Task: estimate the HISS result for the Hf-Au-In compound Hf$_2$Au$_2$In [P4$_2$/mnm, tetragonal].
Answer: theoretical band-gap energy 0.00 eV

Task: estimate the GAM result for the (110) surface of K2MnHgCl6 [P-1] (3.6 Å film) (remark: not the ground state; doubtful: the cells may differ in a second way, such as a distortion that only some of them made, so their differences needn't come from the stated change).
Answer: theoretical band-gap energy 1.76 eV

Q: What does HSE06 give for the (010) surface of RuAl2 [Fddd] (12.0 Å film)?
A: The theoretical band-gap energy is 0.00 eV.
Experimentally, bulk RuAl2 (Fddd) has a band gap of 0.3 eV (polycrystal, 95% dense, Arrhenius fit of resistivity above 500 K).

Q: What does PBEsol give for the (101) surface of ScCuOS [P4/nmm] (16.5 Å film) (remark: doubtful: the cells may differ in a second way, such as a distortion that only some of them made, so their differences needn't come from the stated change)?
A: The theoretical band-gap energy is 1.31 eV.

Q: What does PBEsol give for the (001) facet of scandium chromium oxide ScCrO$_3$ [Pnma, orthorhombic] (7.5-Å-thick slab) (remark: not the ground state)?
A: The theoretical band-gap energy is 0.41 eV.

Q: What does HSEsol give for the (11-20) surface of TiNb3C3 [R3m] (4.6 Å film)?
A: The theoretical band-gap energy is 0.00 eV.

Task: estimate the r2SCAN result for the (110) surface of TiAgAl2 [P4mm] (10.5 Å film).
Answer: theoretical band-gap energy 0.00 eV

Task: estimate the HSE06 result for the (101) surface of V5MnRu4 [P4/mmm] (11.5 Å film).
Answer: theoretical band-gap energy 0.00 eV

Q: What does MS0 give for InGa$_3$AlP$_4$Sb [Pm, monoclinic]?
A: The theoretical band-gap energy is 0.29 eV.

Task: estimate the HSE06 result for the (11-20) facet of magnesium vanadium gallium carbide MgV$_4$GaC$_2$ [P-6m2, hexagonal] (7.3-Å-thick slab).
Answer: theoretical band-gap energy 0.00 eV

Q: What does MS-B86bl give for Sc$_3$Se$_2$S [Immm, orthorhombic]?
A: The theoretical band-gap energy is 0.00 eV.

Q: What does r2SCAN give for FeZn2 [Cmcm]?
A: The theoretical band-gap energy is 0.00 eV.

Task: estimate the PBEsol+DMFT result for the Mn-Zn compound MnZn$_{12}$ [Im-3, cubic].
Answer: theoretical band-gap energy 0.00 eV

Task: estimate the HSE06 result for the (100) facet of strontium titanium oxide SrTiO$_3$ [P2$_1$/m, monoclinic] (10.8-Å-thick slab).
Answer: theoretical band-gap energy 4.81 eV
Experimentally, bulk SrTiO3 (cubic perovskite, Pm-3m) has a band gap of 3.3 eV (indirect, approximate).

Q: What does r2SCAN give for Ru$_2$SbAsS$_2$ [P2$_1$, monoclinic]?
A: The theoretical band-gap energy is 1.05 eV.

Task: estimate the HSE06 result for the (100) facet of strontium magnesium zinc germanide SrMgZnGe$_2$ [I-4m2, tetragonal] (6.6-Å-thick slab).
Answer: theoretical band-gap energy 0.00 eV